DFT results

When ordered Hf0.2Zr0.8Ta0.4Nb0.6Al6 (I4mm, no. 107) is calculated with DFT-r2SCAN, the modulus of rigidity (G) is 102 GPa and the E is 240 GPa. When Fe5Co4Al (P4/mmm, no. 123) is calculated with DFT-r2SCAN, the modulus of rigidity (G) is 96 GPa and the E is 245 GPa. When ZrAl3 (I4/mmm) is measured, the Young's modulus is 200 GPa (295 K, Berkovich nanoindentation). When cubic zirconium trialuminide is calculated with DFT-r2SCAN, the modulus of rigidity (G) is 73 GPa and the E is 180 GPa. When Hf6BeGe2 (P-62m) is calculated with DFT-r2SCAN, the modulus of rigidity (G) is 83 GPa and the E is 205 GPa. When Ti4Ta9V5Ge6C12 (P3m1) is calculated with DFT-r2SCAN, the modulus of rigidity (G) is 135 GPa and the E is 338 GPa. When PbHf2O6 (P4_2/mnm, no. 136) is calculated with DFT-r2SCAN, the modulus of rigidity (G) is 86 GPa and the E is 226 GPa. When ScB3 (Pmma, no. 51) is calculated with DFT-r2SCAN, the modulus of rigidity (G) is 169 GPa and the E is 392 GPa. We ran DFT-r2SCAN on Hf2B2C (R-3m) and found that its modulus of rigidity (G) is 222 GPa and its E is 513 GPa.